Calculations on Ga6SbPTe4 (space group C2/m) with GGA-PBEsol yield a formation energy from the elements of -0.2 eV/atom.
Calculations on Nb2CGe (space group P63/mmc) (on the lattice of Nb2CIn) with r²SCAN yield an avg. NN distance rNN of 2.413 angstrom and a ⟨d⟩ from the Ge site to its 12 NNs of 3.091 angstrom.
With GGA-PBE, we obtain for WMo (space group Cmmm) (-2% biaxial strain in the (010) plane) a lowest optical phonon frequency at Γ (imaginary shown as negative) of 157.1 cm-1.
With GGA-PBE, we obtain for zinc silicon nitride (space group P3m1) (remark: doubtful) an ε∞ (isotropic average) of 5.999 and a direction-averaged n(0) of 2.449. In the lab, ZnSiN2 (Pna21) shows a refractive index of 2.205 (film, at 676.4 nm, along c, TE max guided mode, assumed to be n_z).
Calculations on ZnSiAsSb (space group R3m) (-1% equibiaxial strain in (0001)) with SevenNet-l3i5 (machine-learned potential) yield a V/N of 25 Å³ per atom.
With HSE06@PBE, we obtain for a free-standing 2D crystal of PtZrSSe3 (biaxially strained in plane by -0.75%) (remark: doubtful) an E_vac − E_CBM of 4.6 eV.
Calculations on CdPbSSe (space group R3m) with GGA-PBEsol yield an electron effective mass m* of 0.21 m_e.
Calculations on Cu2H2OS (space group Pm) (-0.8% equibiaxial strain in (001)) with GGA-PBE yield a strain-induced change in total energy of 0.308 meV per atom and a mean in-plane stress σ∥ (positive = tensile) of -0.419 GPa.
Calculations on bismuth trioxide (space group Fdd2) with PBE0@PBE yield a calculated band gap of 3.3 eV. Experimentally, Bi2O3 (α) has a band gap of 2.85 eV (indirect).
With GGA-PBE, we obtain for rhombohedral BaTiO3 (space group R3m) (-3% biaxial strain in the (0001) plane) a lattice constant a of 5.576 angstrom, a lattice constant c of 7.163 angstrom, a crystallographic density Dx of 6.023 g/cm^3, an avg. NN distance rNN of 2.061 angstrom, a d_min(O–first shell) of 1.878 angstrom and a maximum first-shell O–neighbour separation r_max of 1.878 angstrom. When unstrained BaTiO3 (R3m) is measured, a = 5.657, c = 6.957 Å (diffraction). When unstrained BaTiO3 (tetragonal, P4mm) is measured, the density is 6.08 g/cm³ (293 K).
Calculations on Pb2Ag2CTe (space group P-6m2) (in the Ba2Ag2CTe lattice) with GGA-PBEsol yield an electronic density of states near the Fermi level (within about 0.2 eV) of 0.368 states/eV per atom.
With PBE+D3(BJ), we obtain for WVS2Te2 (space group P-6m2) a formation energy from the elements of -0.5 eV/atom.
Calculations on HfNb2VC4 (space group R3m) (+1% biaxial strain in the (0001) plane, other dimensions held) with MACE-MPA-0 (machine-learned potential) yield a strain-induced change in total energy of 4.675 meV per atom and a mean in-plane stress σ∥ (positive = tensile) of 6.599 GPa.
Calculations on TiSiC2 (space group P3m1) with GGA-PBE yield a hole effective mass (harmonic mean over directions) of 0.694 m_e.
With GGA-PBE, we obtain for δ-tungsten mononitride (-1.5% equibiaxial strain in (11-20)) a lowest optical phonon frequency at Γ (imaginary shown as negative) of 476.9 cm-1.
With GGA-PBE, we obtain for CoNiB (cobalt nickel boride) (space group Ima2) a V/N of 9 Å³ per atom.
Calculations on Cs2CdZnO3 (cesium cadmium zinc oxide) (space group Pc) with GGA-PBEsol yield a calculated band gap of 0.9 eV.
With PET-OMAD-S (machine-learned potential), we obtain for CsNaClI (space group R3m) (remark: without LO-TO splitting) a maximum zone-center phonon frequency (no LO-TO splitting) of 140 cm-1.
Calculations on dipotassium disulfide (space group P-62m) with PBEsol+D3 (remark: doubtful: it includes the strain energy of another functional's geometry) yield a formation energy from the elements of -1.0 eV/atom. When it is measured, the formation enthalpy is -432 kJ/mol for K2S2 (powder, 298.15 K, National Bureau of Standards selected value from evaluated thermochemical measurements).
Calculations on InGaPAs (space group P3m1) (+2.4% biaxial strain in the (0001) plane) with GFN1-xTB (tight binding) yield a V/N of 25 Å³ per atom.
With AM05, we obtain for KCoO4 (space group I41/a) a V/N of 16 Å³ per atom.
With GGA-PBE, we obtain for CsInHf2O6 (cesium indium hafnium oxide) (space group P4/mmm) a calculated minimum vertical band gap of 0.458 eV.
Calculations on Y2SeTe2 (space group P-6m2) (in the Y2STe2 lattice) with GGA-PBE yield a calculated band gap of 0.6 eV.
With GGA-PBE, we obtain for NbZrO4 (niobium zirconium oxide) (space group Pc) an electronic density of states near the Fermi level (within about 0.4 eV) of 0.402 states/eV per atom.
Calculations on Ti2Ta2Co5Ni (space group P4mm) (+2% uniaxial strain along [001]) with GGA-PBEsol yield a mean lateral strain ε_lat of -0.709 %.
With GGA-PBEsol, we obtain for Li5NCl2 (space group R-3m) ([1-100] axis strained uniaxially by +1.5%) a lowest optical phonon frequency at Γ (imaginary shown as negative) of 101.8 cm-1, an ε∞ (isotropic average) of 3.723 and a direction-averaged n(0) of 1.929.
With GGA-PBEsol, we obtain for HfTaC2 (space group P4/mmm) a V/N of 11 Å³ per atom.
Calculations on LiLa2TaO6 (lithium lanthanum tantalum oxide) (space group P2_1/c) (-1% equibiaxial strain in (001)) with PET-MAD-S 1.6 (machine-learned potential) yield a V/N of 13 Å³ per atom.
With GGA-PBEsol, we obtain for CsRbTiCl6 (space group F-43m) a formation energy from the elements of -1.9 eV/atom.
Calculations on full-Heusler MnNi2Sn ([110] axis strained uniaxially by +2%) with revPBE yield an electronic density of states near the Fermi level (within about 0.2 eV) of 0.644 states/eV per atom, an average Fermi velocity of 4.401 10⁵ m/s, a DOS spin polarization near EF of -27.44 % and a largest single-site spin moment (m_max) of 3.409 μB.
With GGA-PBE, we obtain for KNa2SbCl6 (space group P4/m) a calculated minimum vertical band gap of 1.266 eV.
Calculations on BaMgBiCl (barium magnesium bismuth chloride) (space group P4/nmm) (at p = 1 GPa) with RPBE yield a V/N of 38 Å³ per atom.